{"formula": "monoclinic InPt", "sg": "No. 12", "xc": "DFT-r2SCAN", "volume [Å³/atom]": 18.9}
{"formula": "cubic CuNi4Hf", "sg": "No. 216", "xc": "DFT-r2SCAN", "volume [Å³/atom]": 12.2}
{"formula": "trigonal Ga2Be4Th5Si5", "sg": "No. 156", "xc": "DFT-r2SCAN", "volume [Å³/atom]": 19.8}
{"formula": "orthorhombic Ga3Zr4Si4", "sg": "No. 63", "xc": "DFT-r2SCAN", "volume [Å³/atom]": 17.4}
{"formula": "Ta2O5", "sg": "C2", "experiment": "Ta2O5 (Pmmm): volume 12.73 Å³/atom (diffraction)", "xc": "r²SCAN+rVV10", "volume [Å³/atom]": 10.9}
{"formula": "LiGaSiTeS3", "sg": "P1", "xc": "DFT-r2SCAN", "volume [Å³/atom]": 23.6}
{"formula": "tetragonal Ga2BeGeAs4", "sg": "No. 121", "xc": "DFT-HSE06", "volume [Å³/atom]": 21.3}
{"formula": "rhombohedral MgSO3", "sg": "No. 148", "xc": "DFT-r2SCAN", "volume [Å³/atom]": 11.8}
{"formula": "cubic V2LaSrO6", "sg": "No. 225", "xc": "DFT-r2SCAN", "volume [Å³/atom]": 11.6}
{"formula": "monoclinic ScHgO2", "sg": "No. 10", "xc": "DFT-HSE06", "volume [Å³/atom]": 17.8}
{"formula": "α-quartz GeO2", "experiment": "volume 13.53 Å³/atom (diffraction)", "xc": "r²SCAN+rVV10", "volume [Å³/atom]": 13.2}
{"formula": "trigonal Hf7Zn6N14", "sg": "No. 143", "xc": "DFT-r2SCAN", "volume [Å³/atom]": 12.5}